Simulation summary

trigonal TaSi₂C₃ (P3m1)
functional: DFT-r2SCAN
lattice constant a: 3.164 Å
c-axis length: 8.050 Å
ρ: 6.500 g/cm^3
mean nearest-neighbour (NN) spacing: 1.931 Å

trigonal HfMoS₃Te (P3m1), under an applied pressure of 1 GPa
functional: r²SCAN+D3(BJ)
lattice constant a: 3.350 Å
c-axis length: 12.81 Å
ρ: 6.643 g/cm^3
mean nearest-neighbour (NN) spacing: 2.528 Å
smallest first-neighbour distance of sulfur: 2.445 Å
maximum first-shell S–neighbour separation r_max: 2.463 Å

orthorhombic ZrMo₂O₈ (Pmn2₁), +0.8% (001) biaxial strain
functional: DFT-r2SCAN
lattice constant a: 5.956 Å
lattice parameter b: 7.399 Å
c-axis length: 9.146 Å
ρ: 3.387 g/cm^3
mean nearest-neighbour (NN) spacing: 1.783 Å
smallest first-neighbour distance of oxygen: 1.690 Å
experiment: ZrMo2O8 (Pmn21): a = 5.88, b = 7.316, c = 9.139 Å (295 K, time-of-flight neutron powder diffraction, on the paper's own axes); unstrained ZrMo2O8 (monoclinic, C2/c): density 4.771 g/cm³ (powder, X-ray density, X-ray diffraction)

ZrTiPt2Si2 (P-4m2)
functional: DFT-r2SCAN
lattice constant a: 4.236 Å
c-axis length: 5.996 Å
ρ: 9.035 g/cm^3
mean nearest-neighbour (NN) spacing: 2.581 Å
smallest first-neighbour distance of platinum: 2.552 Å
maximum first-shell Pt–neighbour separation r_max: 2.639 Å

TiCoSi (P-62m)
functional: DFT-r2SCAN
lattice constant a: 5.971 Å
c-axis length: 3.705 Å
ρ: 5.875 g/cm^3
mean nearest-neighbour (NN) spacing: 2.398 Å

SnGeSi6 (Pm)
functional: DFT-r2SCAN
lattice constant a: 6.524 Å
lattice parameter b: 3.943 Å
c-axis length: 6.851 Å
ρ: 3.390 g/cm^3
mean nearest-neighbour (NN) spacing: 2.385 Å
β (conventional cell): 90.02 degrees

tetragonal Cs₂PbCl₂At₂ (I4/mmm), uniaxially strained by -1% along [110]
functional: DFT-r2SCAN
lattice constant a: 5.717 Å
c-axis length: 19.49 Å
ρ: 5.025 g/cm^3
mean nearest-neighbour (NN) spacing: 3.244 Å
smallest first-neighbour distance of astatine: 3.293 Å
maximum first-shell At–neighbour separation r_max: 3.293 Å

chalcopyrite MgSiAs₂
functional: DFT-r2SCAN
lattice constant a: 5.916 Å
c-axis length: 10.69 Å
ρ: 3.589 g/cm^3
mean nearest-neighbour (NN) spacing: 2.424 Å
experiment: a = 5.908, c = 10.6 Å

orthorhombic Mg₃ZnSe₄ (Amm2), -1% (010) biaxial strain
functional: DFT-r2SCAN
lattice constant a: 4.159 Å
lattice parameter b: 10.25 Å
c-axis length: 9.859 Å
ρ: 3.590 g/cm^3
mean nearest-neighbour (NN) spacing: 2.502 Å
smallest first-neighbour distance of selenium: 2.460 Å

rhombohedral SnSi₃ (R3m), +1.6% (0001) biaxial strain
functional: DFT-r2SCAN
lattice constant a: 4.108 Å
c-axis length: 19.78 Å
ρ: 3.497 g/cm^3
mean nearest-neighbour (NN) spacing: 2.429 Å
smallest first-neighbour distance of silicon: 2.346 Å
maximum first-shell Si–neighbour separation r_max: 2.606 Å

Hf2NbSe6 (R-3)
functional: r²SCAN+D3(BJ)
lattice constant a: 6.335 Å
c-axis length: 18.59 Å
ρ: 7.121 g/cm^3
mean nearest-neighbour (NN) spacing: 2.628 Å
average bond length from Hf to its 6 closest atoms: 2.656 Å

fluorite-type PtAl₂
functional: DFT-r2SCAN
lattice constant a: 5.905 Å
ρ: 8.036 g/cm^3
mean nearest-neighbour (NN) spacing: 2.557 Å
smallest first-neighbour distance of aluminum: 2.557 Å
maximum first-shell Al–neighbour separation r_max: 2.557 Å
experiment: a = 5.92 Å (cF12), density 7.963 g/cm³ (X-ray)

CoBiS (Pmn21)
functional: DFT-r2SCAN
lattice constant a: 3.688 Å
lattice parameter b: 4.980 Å
c-axis length: 5.954 Å
ρ: 9.111 g/cm^3
mean nearest-neighbour (NN) spacing: 2.374 Å
smallest first-neighbour distance of cobalt: 2.276 Å

Ca2Co2BSi (Immm), -1% biaxial strain in the (100) plane
functional: DFT-r2SCAN
lattice constant a: 3.930 Å
lattice parameter b: 5.956 Å
c-axis length: 8.963 Å
ρ: 3.750 g/cm^3
mean nearest-neighbour (NN) spacing: 2.160 Å
smallest first-neighbour distance of boron: 1.801 Å

trigonal Zr₃S₄Te₂ (P3m1)
functional: r²SCAN+D3(BJ)
lattice constant a: 3.763 Å
c-axis length: 18.61 Å
ρ: 4.783 g/cm^3
mean nearest-neighbour (NN) spacing: 2.637 Å
smallest first-neighbour distance of tellurium: 2.903 Å
maximum first-shell Te–neighbour separation r_max: 2.906 Å

monoclinic BiSbTe₅ (Cm)
functional: r²SCAN+D3(BJ)
lattice constant a: 15.31 Å
lattice parameter b: 4.198 Å
c-axis length: 9.148 Å
ρ: 6.098 g/cm^3
mean nearest-neighbour (NN) spacing: 2.934 Å
β (conventional cell): 116.2 degrees

monoclinic Pt₂S₂SeTe (Pm)
functional: r²SCAN+D3(BJ)
lattice constant a: 5.046 Å
lattice parameter b: 3.727 Å
c-axis length: 6.463 Å
ρ: 9.028 g/cm^3
mean nearest-neighbour (NN) spacing: 2.481 Å
β (conventional cell): 90.02 degrees

wurtzite-kesterite Ag₂ZnSnS₄, -0.75% (001) biaxial strain
functional: DFT-HSE06
lattice constant a: 6.578 Å
lattice parameter b: 6.830 Å
c-axis length: 10.56 Å
ρ: 4.726 g/cm^3
mean nearest-neighbour (NN) spacing: 2.407 Å
smallest first-neighbour distance of tin: 2.400 Å
experiment: unstrained Ag2ZnSnS4 (pirquitasite, I-4): density 4.822 g/cm³ (calculated from X-ray cell, X-ray diffraction)

ScPdAg (Fmm2)
functional: DFT-r2SCAN
lattice constant a: 4.872 Å
lattice parameter b: 4.874 Å
c-axis length: 8.922 Å
ρ: 8.128 g/cm^3
mean nearest-neighbour (NN) spacing: 2.813 Å
average bond length from Ag to its 10 closest atoms: 2.895 Å

orthorhombic SrAl (Cmcm)
functional: DFT-r2SCAN
lattice constant a: 4.916 Å
lattice parameter b: 12.13 Å
c-axis length: 4.552 Å
ρ: 2.805 g/cm^3
mean nearest-neighbour (NN) spacing: 3.049 Å
experiment: SrAl (phase not stated): density 2.782 g/cm³ (X-ray density)

AgInSn (Ima2)
functional: DFT-r2SCAN
lattice constant a: 5.730 Å
lattice parameter b: 6.909 Å
c-axis length: 6.969 Å
ρ: 8.219 g/cm^3
mean nearest-neighbour (NN) spacing: 2.943 Å

tetragonal LaY₄Ag (P4/mmm)
functional: DFT-PBEsol
lattice constant a: 3.576 Å
c-axis length: 13.62 Å
ρ: 5.742 g/cm^3
mean nearest-neighbour (NN) spacing: 3.331 Å

trigonal Ti₃SSe₅ (P3m1), under an applied pressure of 2 GPa
functional: r²SCAN+D3(BJ)
lattice constant a: 3.480 Å
c-axis length: 17.40 Å
ρ: 5.189 g/cm^3
mean nearest-neighbour (NN) spacing: 2.503 Å
mean bond length between the Ti site and its 6 nearest neighbours: 2.511 Å

B33 NiTi
functional: DFT-r2SCAN
lattice constant a: 2.898 Å
lattice parameter b: 9.373 Å
c-axis length: 3.980 Å
ρ: 6.547 g/cm^3
mean nearest-neighbour (NN) spacing: 2.519 Å
smallest first-neighbour distance of nickel: 2.519 Å
experiment: NiTi (β, Pm-3m): density 6.5 g/cm³